When unstrained CdO (Fm-3m) is measured, the optical gap is 2.2 eV. rock-salt CdO (+2% equibiaxial strain in (001)) was studied in HSE (remark: doubtful), where its theoretical band gap equals 0.73 eV.
Within vdW-DF-C09, Sn3PtS6Se2 (P3m1) is found to have a theoretical band gap of 0.41 eV.
Within HSEsol, Ga2Bi2Te5 (P-3m1) is found to have a theoretical band gap of 0.00 eV.
MgSn<sub>2</sub>Sb<sub>2</sub> (No. 166) was studied in r²SCAN, where its theoretical band gap equals 0.00 eV.
Measurements on Cr5B3 (I4/mcm) at ambient pressure find a band gap of 0 eV (metallic, no gap). Cr<sub>5</sub>B<sub>3</sub> (No. 140) (at a pressure of 3 GPa) was studied in r²SCAN, where its theoretical band gap equals 0.00 eV.
Within r²SCAN, SnMg<sub>4</sub>O<sub>5</sub> (No. 139) is found to have a theoretical band gap of 0.00 eV.
Within rev-vdW-DF2, AuGaSTe (P3m1) is found to have a theoretical band gap of 0.00 eV.
3R-CuAlO<sub>2</sub> (under uniaxial strain of -1% in the [0001] direction) was studied in r2SCAN0, where its theoretical band gap equals 4.60 eV.
Within GGA-PBEsol, ZrCoSi (No. 62) (+3% biaxial (100) strain at constant perpendicular cell length) is found to have a theoretical band gap of 0.00 eV.
Hf<sub>2</sub>OCl<sub>5</sub> (No. 139) was studied in r²SCAN, where its theoretical band gap equals 0.00 eV.
MgCo2Cd (P4/mmm) was studied in mBEEF (remark: not the ground state), where its theoretical band gap equals 0.00 eV.
spinel ZnGa<sub>2</sub>O<sub>4</sub> (No. 227) (+1% equibiaxial strain in (001)) was studied in HSE, where its theoretical band gap equals 4.27 eV.
Within LDA, Ti<sub>2</sub>Nb<sub>3</sub>Cu<sub>5</sub> (No. 123) is found to have a theoretical band gap of 0.00 eV.
Within evGW@r2SCAN, Mg<sub>2</sub>AgGaTe<sub>3</sub>Se (No. 8) is found to have a theoretical band gap of 2.78 eV.
Within r²SCAN, Au<sub>3</sub>Cu<sub>2</sub> (No. 164) (under uniaxial strain of +1.2% in the [11-20] direction) is found to have a theoretical band gap of 0.00 eV.
Ge<sub>5</sub>TeSe<sub>4</sub> (No. 12) (at a pressure of 3 GPa) was studied in HSE, where its theoretical band gap equals 0.20 eV.
PbSnSTe (No. 160) was studied in HSE, where its theoretical band gap equals 0.47 eV.
Within MS1, Ca<sub>3</sub>Cu<sub>3</sub>As<sub>2</sub>Sb (No. 189) is found to have a theoretical band gap of 0.00 eV.
Within LDA, C<sub>7</sub>H<sub>3</sub>ClN<sub>2</sub>O<sub>2</sub> (No. 2) is found to have a theoretical band gap of 2.53 eV.
Within HSE, ScInGaCrO<sub>6</sub> (No. 146) is found to have a theoretical band gap of 3.95 eV.
As measured, Al0.8Ga0.2Sb (alloy, F-43m) has a band gap of 1.49 eV (300 K, cast ingot, p-type 8.6e17 to 2.8e18 cm-3, optical). Al<sub>4</sub>GaSb<sub>5</sub> (No. 82) was studied in HSE, where its theoretical band gap equals 1.68 eV.
Within LDA, Ba<sub>2</sub>CoPO<sub>6</sub> (No. 225) (ferromagnetic (111) sheets with alternating magnetization) is found to have a theoretical band gap of 0.00 eV.
Within HLE16, C<sub>4</sub>H<sub>4</sub>N<sub>6</sub>S<sub>2</sub> (No. 15) (at a pressure of 8 GPa) is found to have a theoretical band gap of 3.62 eV.
Experimentally, CsO3I (R3m) has a band gap of 4.2 eV (powder). CsO<sub>3</sub>I (No. 160) was studied in HSE, where its theoretical band gap equals 4.27 eV.